DFT results

We ran rVV10 on Hf2ZrSSe5 in P3m1 and found that its bulk modulus B_0 is 36 GPa. When Zr2TaVN4 in P3m1 is calculated with r²SCAN, the crystallographic density D_x is 9.036 g/cm³, the average nearest-neighbor distance is 2.185 Å, the a is 3.030 Å, the unit cell dimension c is 10.87 Å and the mean Ta-site bond distance (CN = 6) is 2.200 Å. When CaZr2SeO8 in Cmmm is calculated with PBEsol, the mean atomic volume is 12.0 Å^3/atom. When MgHgZnS3 in Imm2 is calculated with PET-OMAD-S (machine-learned potential) (remark: without LO-TO splitting), the highest phonon wavenumber at q = 0 (without LO–TO splitting) is 359 cm⁻¹. When CaSrBiAsO6 in R3 is calculated with r²SCAN, the mean atomic volume is 13.3 Å^3/atom. We ran r²SCANh on SbSO3F in P2_1/m and found that its calculated band gap is 4.72 eV. We ran r²SCAN+rVV10 on FeGa in Pm-3m and found that its mean atomic volume is 12.5 Å^3/atom. Experimentally, FeGa (R-3m) has a volume of 13.33 Å³/atom (diffraction). We ran PBEsol on PdSbAs in Pmn2_1 and found that its electronic density of states near the Fermi level (within about 0.2 eV) is 0.419 states/eV per atom, its shear modulus (VRH average) is 35.01 GPa, its polycrystalline Young's modulus (Hill) is 94.89 GPa, its Poisson's ratio from the Hill-averaged bulk and shear moduli is 0.355, its polycrystalline longitudinal sound velocity is 4.402 km/s and its transverse acoustic velocity v_T in polycrystalline form is 2.086 km/s. We ran HSE06 on CuInS2 in C2/m and found that its mean atomic volume is 22.9 Å^3/atom. As measured, CuInS2 (I-42d) has a volume of 21.20 Å³/atom (diffraction). We ran HSE06 on titanium(II) sulfide in I4_1md (remark: without LO-TO splitting) and found that its highest phonon wavenumber at q = 0 (without LO–TO splitting) is 399 cm⁻¹. We ran r²SCAN on ordered Ba0.25Sr0.5Ca0.25O in Cmmm (under biaxial strain of -2.4% in the (001) plane) and found that its static relative permittivity is 19.8. We ran PBEsol on ReInAl2 in I4/mmm (at the lattice parameters of MnInAl2) and found that its min. optical phonon freq. at Γ (imag. as negative) is 70.61 cm⁻¹. When TiNbAl6 in Cmmm is calculated with PBEsol, the ρ(300 K) is 15.2 uOhm cm. We ran HSE12s+SOC on TaTiN2 in Pmn21 (on the lattice of TaWN2) and found that its calculated band gap is 0.00 eV. When Hg2C2P3N in P2_1 is calculated with r²SCAN+rVV10, the hole conductivity effective mass (directional harmonic mean) is 0.417 m_e and the maximum phonon frequency at Γ (simulation cell) is 2138 cm⁻¹. We ran PET-OMat-S+D3(BJ) (machine-learned potential) on silicon phosphide in P-3m1 (under biaxial strain of -1% in the (0001) plane) and found that its strain energy per atom is 2.294 meV atom⁻¹ and its direction-averaged in-plane stress σ_ip (positive for tension) is -1.960 GPa.